{"compound": "AlHf₂Nb", "space_group": "P4/mmm", "method": "MACE-MPA-0 (machine-learned potential)", "volume [Å³/atom]": 19}
{"compound": "tungsten dioxide (WO₂)", "space_group": "I4/mmm", "method": "BEEF-vdW", "volume [Å³/atom]": 10, "lab value": "WO2 (P21/c): volume 11.09 Å³/atom (diffraction)"}
{"compound": "pyrochlore Lu2Hf2O7", "space_group": "Fd-3m", "method": "SCAN+rVV10", "volume [Å³/atom]": 12}
{"compound": "MoSn₂", "space_group": "I4/mcm", "method": "PBEsol", "volume [Å³/atom]": 20}
{"compound": "Gd2Mn2Si5Ge", "space_group": "Amm2", "method": "r2SCAN", "volume [Å³/atom]": 17}
{"compound": "AsLu₂Te", "space_group": "R-3m", "method": "HSE06", "volume [Å³/atom]": 25}
{"compound": "Ca₆S₄Se", "space_group": "C2/m", "method": "PBEsol", "volume [Å³/atom]": 25}
{"compound": "KAgTiF6", "space_group": "P312", "method": "PBEsol", "volume [Å³/atom]": 17}
{"compound": "HLiPt", "space_group": "P4/mmm", "method": "r2SCAN", "volume [Å³/atom]": 10}
{"compound": "Au₃Sb₂Sn", "space_group": "I4/mmm", "method": "PBEsol", "volume [Å³/atom]": 23}
{"compound": "Bi₂O₂Sr₅", "space_group": "P4/mmm", "method": "PBEsol", "volume [Å³/atom]": 28}
{"compound": "Ni₂PdPtV₂", "space_group": "Pmm2", "system": "(100) in-plane biaxial strain of -1%", "method": "PBEsol", "volume [Å³/atom]": 12}
{"compound": "Ag₃F₇Ti", "space_group": "R3m", "system": "+2% [11-20] uniaxial strain", "method": "PET-MAD-S 1.6 (machine-learned potential)", "volume [Å³/atom]": 13}
{"compound": "AsInTeZn", "space_group": "R3m", "method": "r2SCAN+SOC", "volume [Å³/atom]": 29}
{"compound": "Ba2TiOS3", "space_group": "Immm", "method": "MS-PBEl", "volume [Å³/atom]": 23}
{"compound": "LiNaO", "space_group": "Cmmm", "method": "BEEF-vdW", "volume [Å³/atom]": 13}